Simulation summary

orthorhombic Mg10Si3O18H4 [Pnn2] was studied in BLYP, where its polycrystalline shear modulus G equals 83.3 GPa, its aggregate Young's modulus equals 206 GPa, its Poisson coefficient ν in the isotropic approximation equals 0.238, its second-order elastic constant C11 equals 242 GPa, its second-order elastic constant C12 equals 55.0 GPa and its second-order elastic constant C13 equals 86.9 GPa. In the lab, Mg10Si3O18H4 (superhydrous B, Pnnm) shows a shear modulus of 96.99 GPa (Hill average of single-crystal elastic constants) and a Poisson's ratio of 0.24 (Hill average of single-crystal elastic constants).
Within DFT-PBEsol, CuSiO3·H2O dioptase is found to have a polycrystalline shear modulus G of 40.9 GPa, an aggregate Young's modulus of 107 GPa, a Poisson coefficient ν in the isotropic approximation of 0.309, a second-order elastic constant C11 of 151 GPa, a second-order elastic constant C12 of 69.8 GPa and a second-order elastic constant C13 of 58.0 GPa.
Within DFT-r2SCAN, hexagonal AlTa4C3 [P63/mmc] is found to have a polycrystalline shear modulus G of 159 GPa, an aggregate Young's modulus of 393 GPa, a Poisson coefficient ν in the isotropic approximation of 0.236, a second-order elastic constant C11 of 462 GPa, a second-order elastic constant C12 of 159 GPa and a second-order elastic constant C13 of 152 GPa. In the lab, it shows a shear modulus of 132 GPa, a Young's modulus of 324 GPa and a Poisson's ratio of 0.23 (β).
Within MS2, cubic thoria [Fm-3m] is found to have a polycrystalline shear modulus G of 95.4 GPa, an aggregate Young's modulus of 248 GPa, a Poisson coefficient ν in the isotropic approximation of 0.298, a second-order elastic constant C11 of 375 GPa, a second-order elastic constant C12 of 118 GPa and a second-order elastic constant C13 of 118 GPa. In the lab, it shows a shear modulus of 98.07 GPa (ceramic, 303 K, porosity 1.7%, density 9530 kg/m3), a Young's modulus of 261 GPa (polycrystal, 298 K, resonance), a Poisson's ratio of 0.28 (303 K, density 9700 kg/m3), a C11 of 367 GPa (fluorite, single crystal) and a C12 of 106 GPa (cubic, single crystal, 298 K).